compound, symmetry, method, remark, bulk modulus B0 [GPa], expt.
CaMgPt2Al, I-4m2, HSE06, -, 94, -
anhydrous calcium sulfate, Cmcm, GGA-PBEsol, -, 47, "bulk modulus = 54.9 GPa (295 K, Voigt-Reuss-Hill average of measured elastic constants)"
Tl2SnMg2Te4, C2/m, GGA-PBEsol, -, 25, -
AgHg2AlSe2S2, Cm, GGA-PBEsol, -, 46, -
MoRu2Ag, P4/mmm, MACE-MPA-0 (machine-learned potential), -, 166, -
HfRuCoAl, F-43m, r²SCAN, -, 205, -
Pb2CaSbBr2Cl, P4/mmm, PET-OMAD-S (machine-learned potential), -, 33, -
LiYOS, P4/nmm, GGA-PBEsol, -, 76, -
Ba2SrLa3Ca6, I4mm, GGA-PBEsol, -, 17, -
AgSbS, C2/m, GGA-PBEsol, -, 40, -
Y3Pd2Cu, P4/mmm, PET-OMat-S (machine-learned potential), -, 79, -
WVPd4, P4/mmm, GGA-PBEsol, -, 226, -
V5Mo2, I4/mmm, PET-OMAD-S (machine-learned potential), -, 191, -
Cd3Mn3Se4Te2, P3m1, MACE-MPA-0 (machine-learned potential), not the ground state, 40, -
In3Ga3Al2As8, R3m, GGA-PBEsol, -, 63, -
ScPd2In2, P-3m1, HSE06, -, 104, -